| compound | space group | system | expt. | functional | remark | result |
|---|---|---|---|---|---|---|
| (10-10) trigonal MoTa2W9 surface | P-3m1, no. 164 | 7.8 Å film | - | r2SCAN+D3(BJ)-ATM | - | near-Fermi-level density of states (DOS, window half-width ≈ 0.2 eV) 0.712 states/eV per atom |
| Hf3Si2 | P4/mbm | (100) surface, 14.0 Å film | - | HSE06 | doubtful: it includes the strain energy of another functional's geometry | surface energy per unit area 2.50 J/m^2 |
| orthorhombic CuOS2Sr2 | Immm, no. 71 | - | - | r2SCAN | - | near-Fermi-level density of states (DOS, window half-width ≈ 0.4 eV) 0.157 states/eV per atom |
| tetragonal La2OY2 | P4/mmm, no. 123 | lutetium replacing yttrium (Lu_Y) (14-fold site), 1 in 12 | - | SevenNet-l3i5 (machine-learned potential) | - | substitution energy 0.09 eV |
| orthorhombic As2Sc3Se | Immm, no. 71 | - | - | PET-OMat-S (machine-learned potential) | without LO-TO splitting | ω_max(Γ) 247 1/cm |
| La4CuZn | P4/mmm | (110) surface, 10.5 Å film | - | HSE12 | - | computed E_g 0.00 eV |
| tetragonal Ca2LiNSe | P4/mmm, no. 123 | carbon replacing nitrogen (C_N), 1 in 8 | - | r2SCAN | - | a-axis lattice constant 4.810 Å; lattice constant c 4.025 Å; ⟨d⟩ from the doped site to its 2 NNs 2.101 Å; ΔV_atom/V_atom 1.041 % |
| Ti2PdN | P63/mmc | (11-20) surface, 5.9 Å film | - | PBEsol | - | vacuum work function 3.50 eV |
| rhombohedral Cl3Cr | R-3, no. 148 | 2D slab, 2 layers | Cl3Cr (2D monolayer of edge-sharing CrCl6 octahedra, R-3): band gap = 2.68 eV (monolayer, film, 4.3 K, scanning tunnelling spectroscopy) | vdW-DF-cx | - | computed E_g 1.65 eV |
| (11-20) trigonal CCuNb2S2 surface | P3m1, no. 156 | 8.3 Å film | - | LDA | - | vacuum work function 4.69 eV |
| Bi2InSbTe6 | - | (010)-oriented slab, about 10 Å thick (on the ordered crystal's own axes), with Sc for the outermost Sb | - | HISS | - | vacuum work function 4.13 eV |
| (110) tetragonal InSn2Te4 surface | I-42d, no. 122 | 3.7 Å film | - | MS-PBEl | - | near-Fermi-level density of states (DOS, window half-width ≈ 0.2 eV) 0.655 states/eV per atom |
| Au2BrI | P42cm | sheet, 4 layers | - | HISS | - | computed minimum direct band gap 1.638 eV; directionally averaged hole effective mass (harmonic mean) 0.373 m₀ |
| hexagonal CuSr | P63/mmc, no. 194 | - | - | HISS | doubtful | near-Fermi-level density of states (DOS, window half-width ≈ 0.4 eV) 0.442 states/eV per atom |
| Sc5C | R-3m | - | - | GAM | doubtful: it includes the strain energy of another functional's geometry | enthalpy of formation 0.03 eV per atom |
| YInO3 | P63cm | Ru substituting for In, 1 in 6 | - | HSE06 | - | a-axis lattice constant 6.274 Å; lattice constant c 12.17 Å; ⟨d⟩ from the doped site to its 5 NNs 2.067 Å; ΔV_atom/V_atom -0.758 % |
| CuIn2 | I41/acd | - | - | PBEsol | - | near-Fermi-level density of states (DOS, window half-width ≈ 0.4 eV) 0.303 states/eV per atom |
| (11-20) rhombohedral PdRh2Ru surface | R-3m, no. 166 | 6.7 Å film | - | HSE06 | doubtful: it includes the strain energy of another functional's geometry | surface energy per unit area 2.39 J/m^2 |
| Hf4TaNb3N8 | Pm | neutral Ta-on-Nb antisite (site 1 of 3), 32-atom cell | - | r2SCAN-L | - | near-Fermi-level density of states (DOS, window half-width ≈ 0.4 eV) 0.263 states/eV per atom |
| monoclinic BaO8V3 | P21/m, no. 11 | - | - | mBEEF | - | computed largest energy gap near the Fermi level 1.390 eV; computed HOMO-LUMO energy gap ΔE_HL 0.992 eV |
| cubic Al2Ge2O7 | Fd-3m, no. 227 | - | - | r2SCAN | - | m_e* 0.30 m₀ |
| PtPd3Cu3 | R-3 | - | - | PBEsol | without LO-TO splitting | ω_max(Γ) 246 1/cm |
| Y19ZrIn12 | C2 | - | - | MS0 | - | near-Fermi-level density of states (DOS, window half-width ≈ 0.4 eV) 0.859 states/eV per atom |
| tetragonal Br3ClH4Yb4 | I4mm, no. 107 | - | - | HSE06 | - | Θ_D (elastic) 157.1 K |
| Ca2Pt2In | C2/c | (010) surface, 11.3 Å film | - | PBEsol | - | surface energy per unit area 0.99 J/m^2 |
| tetragonal Nb2Pd9Zn | P4/mmm, no. 123 | neutral zinc-on-niobium antisite defect (Zn_Nb), 24-atom cell, from the pure elements | - | PBEsol | - | ΔE_f 0.35 eV |
| monoclinic Fe2NbTe3 | P21/m, no. 11 | 2D slab, 1 layer | - | rVV10 | - | enthalpy of formation -0.08 eV per atom |
| tetragonal AgCCa2Ni | P4/mmm, no. 123 | neutral calcium-site vacancy (V_Ca), 30-atom cell | - | r2SCAN | - | near-Fermi-level density of states (DOS, window half-width ≈ 0.4 eV) 0.348 states/eV per atom |
| (100) tetragonal Al2Ga2Mg surface | I4/mmm, no. 139 | 6.2 Å film | - | HSE06 | - | computed E_g 0.00 eV |
| Zn6TeSe5 | C2 | - | - | r2SCAN | - | mean nearest-neighbour (NN) distance of tellurium for a coordination number of 4 2.634 Å; mean nearest-neighbour (NN) distance of selenium for a coordination number of 4 2.509 Å |
| (110) cubic AuCaGeY surface | F-43m, no. 216 | 5.0 Å film | - | HSE06 | doubtful: it includes the strain energy of another functional's geometry | surface energy per unit area 0.71 J/m^2 |
| MgScRhPd | F-43m | (110) surface, 8.9 Å film | - | r2SCAN | - | surface energy per unit area 1.47 J/m^2 |